First-principles data

Formula & Space group & Method & Result & lab value \\
\hline
orthorhombic SrGeSe2 & Pmc21 & Boltzmann equation in r²SCAN & share of the lattice thermal conductivity that is tunnelling between modes at 300 K by the Boltzmann equation in r2SCAN 6.75 %; ratio of the best direction's lattice thermal conductivity to the worst's at 300 K by the Boltzmann equation in r2SCAN 1.98; lattice thermal conductivity in its worst direction at 300 K by the Boltzmann equation in r2SCAN 1.27 W/(m K); mean width of the phonons, as a share of their frequency, at 300 K by the Boltzmann equation in r2SCAN 2.31 %; mean lattice thermal conductivity in r2SCAN at 300 K 1.88 W/(m K) & - \\
KAg2SbS4 & I-42m & r2SCAN & volume 25.4 Å³/atom & volume 25.01 Å³/atom (diffraction) \\
tetragonal ErCr4Al8 & I4/mmm & r2SCAN & bulk modulus 99 GPa & - \\
orthorhombic Y2MoO5 & Pnma & Boltzmann equation in r²SCAN+U & share of the lattice thermal conductivity that is tunnelling between modes at 300 K by the Boltzmann equation in r2SCAN+U 7.13 %; mean width of the phonons, as a share of their frequency, in r2SCAN+U at 300 K 1.6 % & - \\
tetragonal Nb5Si3 & I4/mcm & r2SCAN & energy of formation -0.69 eV/atom & formation enthalpy -486 kJ/mol (298 K) \\
Hf3Nb2B6 & Cmmm & isotropic Eliashberg theory in r²SCAN & superconducting temperature by isotropic Eliashberg theory in r2SCAN 0.0 K & - \\
orthorhombic ordered Sn0.5Ge0.5Se & Pmc21 & r²SCAN+rVV10 & volume 25.3 Å³/atom & - \\
orthorhombic Ag2GeS3 & Cmc21 & phonons at Γ and the response to a field (r²SCAN) & static permittivity, as AMSET was given it 10.3; polar phonon's effective energy 27 meV & - \\